LiCaGaAs$_{2}$ in P3m1 by PBE+D3 -> volume 21.1 Å³ per atom
tantalum disulphide, two-dimensional structure by DFT-PBE -> density of states within about 0.2 eV of the Fermi level 0.737 states/eV per atom
YGeSbTe$_{4}$ in I$\bar{4}$m2 by SevenNet-0 (machine-learned potential) -> volume 32.9 Å³ per atom
ScPdSb in F$\bar{4}$3m, lattice parameters set to ScNiSb values by DFT (LDA) -> electron effective mass 0.77 electron masses
K2FeC2O6 in Fdd2 by PBE+U -> volume 16.0 Å³ per atom
HfNb$_{3}$S$_{8}$ in I$\bar{4}$2m by GFN1-xTB (tight binding) -> volume 18.5 Å³ per atom
Hf$_{2}$ZrS$_{6}$ in R$\bar{3}$ by PBE+D3(BJ) -> volume 21.6 Å³ per atom
MgPtMnO$_{4}$ in Imma, non-spin-polarized by DFT-PBEsol -> volume 11.1 Å³ per atom
chalcopyrite silver aluminium diselenide, (100) in-plane biaxial strain of -4.5% by PBE0@PBE -> computed smallest direct gap 2.843 eV; vs experimental value: unstrained AgAlSe2 (I-42d): band gap = 2.55 eV
Co$_{3}$NiSi$_{8}$ in R$\bar{3}$m, (0001) in-plane biaxial strain of -2% by DFT-PBEsol -> volume 12.3 Å³ per atom
HfZrO4 in P-4m2, -1.2% biaxial strain in the (100) plane by PET-MAD-S 1.6 (machine-learned potential) -> energy relative to the unstrained cell 3.160 meV/atom, mean in-plane stress, positive in tension -3.882 GPa
Rh2O3 in R-3c, +1.5% biaxial strain in the (10-10) plane by DFT-PBEsol (remark: doubtful) -> energy relative to the unstrained cell 4.377 meV/atom
Al$_{3}$BAs$_{4}$ in Cm by DFT-PBE -> electron effective mass 0.13 electron masses
Au$_{2}$ZnSnTe$_{4}$ in I$\bar{4}$2m, shear strain of +3.38% between the [110] and [001] directions by PBEsol+D3 -> density of states at the Fermi level 0.215 states/eV per atom
nickel(IV) oxide in Cmcm, lattice parameters set to CuO$_{2}$ values by PBE+D3(BJ) -> mean distance to the nearest neighbour 1.852 Å, mean distance from the Ni site to its 4 nearest neighbours 1.863 Å
Al$_{2}$InGaO$_{6}$ in P$\bar{6}$m2 by SevenNet-0+D3(BJ) (machine-learned potential) (remark: without LO-TO splitting) -> highest zone-center phonon 834 cm⁻¹